DFT results

compound	symmetry	theory	volume per atom [A^3/atom]	measured
Ge2Sb2TeSe4	P-3m1	HSE06+D3	24	-
FeO	C2/c	r²SCAN+U	10	FeO (R-3m): volume 10.04 Å³/atom (12 K, diffraction)
Ti2Mo2CN3	P63/mmc	DFT (r2SCAN)	10	-
GdAlO3 perovskite	-	DFT (r2SCAN)	10	volume 10.38 Å³/atom (295 K, diffraction)
WAl2C2	P63/mmc	hybrid DFT (HSE06)	11	-
Cs2HgSnTe4	Fddd	r²SCAN+rVV10	42	-
Ho2Mg3Ga6Al9	R-3m	DFT (r2SCAN)	18	-
VFe9Co2Si4	Cmmm	DFT (r2SCAN)	11	-
Pb3HfO8	C2/m	hybrid DFT (HSE06)	14	-
Sr3FeVReO9	P3m1	DFT (r2SCAN)	12	-
AuCl	F-43m	r²SCAN+rVV10	26	-
SbO2	Fd-3m	r²SCAN+rVV10	17	SbO2 (Pna21): volume 12.83 Å³/atom (diffraction)
K5Fe8Te10	I4/m	DFT (r2SCAN)	28	-
Sn4GeSe5	Pnma	r²SCAN+rVV10	27	-
YZn5	P6/mmm	DFT (r2SCAN)	17	volume 17.00 Å³/atom (diffraction)
Al2VSe2S2	P-3m1	r²SCAN+rVV10	21	-